compound & symmetry & system & method & remark & calculated E_gap [eV] & experiment \\
\hline
SiSe2 (silicon diselenide) & I-42d & - & HSE03 & - & 3.20 & SiSe2 (phase not stated): band gap 2.4 eV \\
Co2PtNiAl2 & P-4m2 & - & HSE06 & - & 0.00 & - \\
Hg3S2Se & P31m & - & TASK & doubtful: the gap is so narrow that the bands may be crossed or inverted & 0.12 & - \\
Ge2PtS6 & C2/m & - & HISS & - & 2.20 & - \\
GaS & R3m & - & r2SCAN+D3(BJ) & - & 1.90 & GaS (3-layer polytype, R3m): band gap 2.53 eV (nanostructure, optical) \\
Mg5CdZn2O8 & P4/mmm & at 5 GPa & PBEsol & - & 0.99 & - \\
CuInO2 (copper indium oxide) & Pna2_1 & - & B1WC & - & 1.05 & - \\
Ca2AgY & P4mm & on the lattice of Ca2MgY & mBEEF & - & 0.00 & - \\
Ti4TaRu3Al2 & P4mm & - & HSE06 & - & 0.00 & - \\
YInSe3 & R3m & - & LDA & - & 0.59 & - \\
Cd4ZnS4Se & R3m & - & LAK & - & 1.91 & - \\
CoPtSi4 & R-3m & - & HSEsol+SOC & - & 0.00 & - \\